How well do first-principles methods describe C7H12INO (P-1)?

Volume
- measured: 9.99 Å³/atom (293 K, diffraction)
- calculated, r²SCAN+rVV10: 9.2 Å³/atom